Simulation summary

* In2TeO6 in No. 58: DFT-r2SCAN K/μ 2.37, longitudinal speed of sound 5.49 km s⁻¹, shear wave velocity 2.85 km s⁻¹, average acoustic velocity 3.19 km s⁻¹, Θ_D 400 K, minimal lattice thermal conductivity (k_min) 1.1 W/m·K
* ZnIn2S4 in No. 121: DFT-r2SCAN V/N 24.3 Å³/atom; vs experiment: ZnIn2S4 (R3m): volume 22.65 Å³/atom (diffraction)
* MgV3(SO4)6 in No. 1: r²SCAN+U effective electron mass along a direction 24° from [010] 45 m_e
* Ce6Mg23As in Fm-3m: DFT-r2SCAN V_zz(As) 0.00 ×10²¹ V/m²
* CdFe2I8 in No. 12: DFT-HSE06 calculated smallest direct band-gap energy E_g,dir 2.10 eV, calculated E_g (with SOC) 1.93 eV
* PrBi2O4Br in No. 123: DFT-r2SCAN average Bader volume per Pr atom 16.4 Å^3, average Bader volume per Bi atom 20.6 Å^3, average Bader volume per O atom 13.9 Å^3, average Bader volume per Br atom 33.8 Å^3
* Ba3CaSb2O9 in No. 164: DFT-r2SCAN average Bader volume per Ba atom 22.5 Å^3, average Bader volume per Ca atom 10.6 Å^3, average Bader volume per Sb atom 9.0 Å^3, average Bader volume per O atom 13.7 Å^3
* Ac(CN2)F in No. 63: DFT-r2SCAN shortest C–N bond length 1.22 Å, shortest Ac–F bond length 2.66 Å
* La3BeCrS7 in No. 173: DFT-r2SCAN electron band mass 4.80 m_e
* Cu8Zn3 in C2/m: DFT-r2SCAN wavelength at the reflectance minimum 420 nm, reflectivity at the dip 40 %
* Hf3FeGa3Ge2 in P-62m: DFT-r2SCAN V/N 16.5 Å³/atom
* hexagonal CoNiP: DFT-r2SCAN ε″ (interband, 0.5 eV) 30, ε″ (interband, 0.75 eV) 34, ε″ (interband, 1 eV) 37, ε″ (interband, 1.25 eV) 37, ε″ (interband, 1.5 eV) 23, ε″ (interband, 2 eV) 21